Crystal & Symmetry & System & Functional & Remark & Heat of formation [eV/atom] & experimental value \\
\hline
SnSSe & - & free-standing 2D crystal & PET-OMAD-S (machine-learned potential) & - & -0.4 & - \\
BaSrNb$_2$O$_6$ & P4/mmm, No. 123 & - & PBE & doubtful: it includes the strain energy of another functional's geometry & -2.9 & - \\
Li2TaNbO6 & Pmm2 & - & PBE & - & -2.6 & - \\
BaFe$_2$As$_2$O$_8$ & R-3, No. 148 & - & PBE+U & - & -1.9 & - \\
Ti4In2BO & P-3m1 & - & AM05 & doubtful: it includes the strain energy of another functional's geometry & -0.9 & - \\
Hf$_2$RuVO$_8$ & Cmm2, No. 35 & - & PBEsol & - & -2.6 & - \\
V$_2$CSi & R-3m, No. 166 & - & PBEsol & - & -0.5 & - \\
BiSb & R3m, No. 160 & - & r2SCAN & - & 0.0 & - \\
columbite MgNb$_2$O$_6$ & - & - & PBEsol & - & -2.9 & formation enthalpy = -2576 kJ/mol (powder, DSC heat of reaction of MgO with Nb2O5) \\
Ge3Si & R3m & - & PBEsol & - & 0.0 & - \\
Ba2WReO6 & Fm-3m & - & PBEsol & - & -2.3 & - \\
CPb$_9$ & I-4, No. 82 & - & r2SCAN & - & 0.4 & - \\
Cd$_4$SSe$_3$ & Pmmm, No. 47 & - & PET-MAD-S 1.6 (machine-learned potential) & - & -0.7 & - \\
YVAl$_6$ & Cmcm, No. 63 & Amm2 order with 100% unlike pairs & PBEsol & - & -0.2 & - \\
Co$_2$AgCu$_3$ & Pm, No. 6 & - & PBEsol & - & 0.2 & - \\
Bi$_3$SbSeTe$_5$ & Cm, No. 8 & - & PET-OMAD-S (machine-learned potential) & - & -0.2 & - \\
Pt$_2$Co$_2$SiGe$_3$ & Pm, No. 6 & - & PBEsol & - & -0.5 & - \\
cubic Co$_3$O$_4$ & - & - & PBEsol & doubtful & -1.0 & formation enthalpy = -891 kJ/mol (298 K) \\
SiGe$_2$ & P-6m2, No. 187 & - & PBE & - & 0.0 & - \\
Fe2Ni & P-3m1 & - & LDA & doubtful: it includes the strain energy of another functional's geometry & 0.1 & - \\
Sn$_6$Ge$_5$Si & Cm, No. 8 & - & PW91 & - & 0.1 & - \\
ZrCo6Ge3Si3 & P-6m2 & - & SevenNet-0 (machine-learned potential) & - & -0.4 & - \\
HfNb2TiSi4 & R3m & - & rSCAN & doubtful: it includes the strain energy of another functional's geometry & -0.4 & - \\
InCuP$_2$O$_6$ & C2, No. 5 & - & PBE+D3 & - & -1.5 & - \\